Q: What does HSE06 give for Al4N3P [Cm]?
A: The computed direct gap Eg,dir is 1.300 eV.

Q: What does evGW@r2SCAN give for CaSnSe2 [R-3m]?
A: The computed direct gap Eg,dir is 1.598 eV.

Q: What does r2SCAN give for Na3Sr3AsSb2 [P-62m]?
A: The computed direct gap Eg,dir is 1.569 eV.

Q: What does PBEsol give for Cd3MgS3Te [P3m1] (remark: doubtful: the gap is so narrow that the bands may be crossed or inverted)?
A: The computed direct gap Eg,dir is 0.127 eV.

Q: What does HSE06 give for kesterite copper zinc germanium sulfide (+1% (100) biaxial strain)?
A: The computed direct gap Eg,dir is 1.974 eV, the elastic strain energy is 1.176 meV/atom and the mean in-plane normal stress in the tension-positive convention is 0.970 GPa.
In the lab, unstrained Cu2ZnGeS4 (I-4) shows a band gap of 2.25 eV (single crystal, spectroscopic ellipsometry at room temperature).

Task: estimate the HSE06 result for InGa3P3As [Amm2] (uniaxial [001] strain of -1%).
Answer: computed direct gap Eg,dir 1.763 eV, elastic strain energy 0.607 meV/atom and σ (uniaxial, tension positive) -0.863 GPa

Q: What does HSE06+D3(BJ) give for 1T-titanium disulfide (+2.4% [1-100]/[11-20] shear strain) (remark: doubtful)?
A: The computed direct gap Eg,dir is 0.897 eV.

Q: What does HSE06 give for Al3AsSb2 [Imm2] (under 6 GPa pressure)?
A: The computed direct gap Eg,dir is 1.602 eV.

Task: estimate the HSE06 result for Pb4Se2STe [Cm] (uniaxial [001] strain of +2%).
Answer: computed direct gap Eg,dir 1.018 eV

Task: estimate the DSH result for AgZn2I5 [P1].
Answer: computed direct gap Eg,dir 4.541 eV

Q: What does r2SCAN+D3(BJ) give for NaAg2Cl3 [I4/mmm]?
A: The computed direct gap Eg,dir is 3.246 eV.

Q: What does GW (G0W0@r2SCAN) give for Cu3Al3SiSe8 [P-4]?
A: The computed direct gap Eg,dir is 2.295 eV.

Task: estimate the HSE06 result for SrHOI [P63mc].
Answer: computed direct gap Eg,dir 4.634 eV

Task: estimate the GW (G0W0@r2SCAN) result for Ag2InBS4 [I-4] (with the lattice vectors of Ag2GaBS4).
Answer: computed direct gap Eg,dir 2.586 eV

Task: estimate the GW (G0W0@HSE06) result for 2H-silicon carbide [P63mc] (uniaxial strain ∥ [1-100]: +2.4%, transverse dimensions constant).
Answer: computed direct gap Eg,dir 5.243 eV
When unstrained SiC (3C, F-43m) is measured, the smallest direct gap is 6.0 eV (298 K).

Q: What does PBEsol give for Li2CdSnS4 [I-42m] ((001) plane strained biaxially by +3%, remaining dimensions unchanged)?
A: The computed direct gap Eg,dir is 1.689 eV.
Experimentally, unstrained Li2CdSnS4 (Pmn21) has a band gap of 3.26 eV (powder, diffuse reflectance).

Q: What does PBEsol give for Sc5BN6 [P2/m] (remark: doubtful: the gap is so narrow that the bands may be crossed or inverted)?
A: The computed direct gap Eg,dir is 0.048 eV.

Task: estimate the evGW0@PBEsol result for SrCu2Se2 [P-3m1].
Answer: computed direct gap Eg,dir 1.109 eV

Q: What does r2SCAN give for MgZn5Te6 [P3m1]?
A: The computed direct gap Eg,dir is 1.833 eV.

Q: What does HSE06 give for Ga5Al3P5As3 [P3m1] (on the lattice of In5Al3P5As3)?
A: The computed direct gap Eg,dir is 1.196 eV.

Q: What does PBEsol give for Mg4SSeTe2 [Cm]?
A: The computed direct gap Eg,dir is 1.525 eV.

Q: What does r2SCAN give for NaSe [C2/m]?
A: The computed direct gap Eg,dir is 1.076 eV.

Task: estimate the PBE0+SOC result for InAl4PAs4 [Imm2].
Answer: computed direct gap Eg,dir 2.561 eV

Q: What does rVV10 give for SiSe2 [P-3m1]?
A: The computed direct gap Eg,dir is 0.993 eV.

Q: What does HSE06 give for indium oxide (In2O3) [Pbcn]?
A: The computed direct gap Eg,dir is 2.488 eV.
As measured, In2O3 (cubic, Ia-3) has a band gap of 2.8 eV.

Task: estimate the SCAN0 result for Mg2CaI6 [C2/m].
Answer: computed direct gap Eg,dir 5.625 eV

Task: estimate the r2SCANh result for RbNa2CuO2 [I4mm].
Answer: computed direct gap Eg,dir 3.354 eV

Q: What does r2SCAN+D3(BJ)-ATM give for C2N2 [Pbca]?
A: The computed direct gap Eg,dir is 4.964 eV.

Task: estimate the DD-PBE0 result for ordered Mg0.25Zn0.75Se [Pmm2].
Answer: computed direct gap Eg,dir 2.743 eV

Task: estimate the HSE06 result for YCuMo2O8 [P-1].
Answer: computed direct gap Eg,dir 2.299 eV, hole effective mass (harmonic mean over directions) 2.617 m_e, arithmetic mean of the Voigt and Reuss shear moduli 45.50 GPa, aggregate Young's modulus Y (VRH) 117.1 GPa, Poisson's ratio (Hill) 0.287 and longitudinal sound velocity vl (polycrystalline) 5.470 km/s

Task: estimate the HSEsol+SOC result for wolframite-type scandium niobate [P2/c].
Answer: computed direct gap Eg,dir 5.134 eV
As measured, it has a band gap of 4.8 eV (monoclinic wolframite-type, powder, UV-vis diffuse reflectance).

Q: What does WC give for PbGeSi4 [Imm2] (remark: doubtful: the gap is so narrow that the bands may be crossed or inverted)?
A: The computed direct gap Eg,dir is 0.045 eV.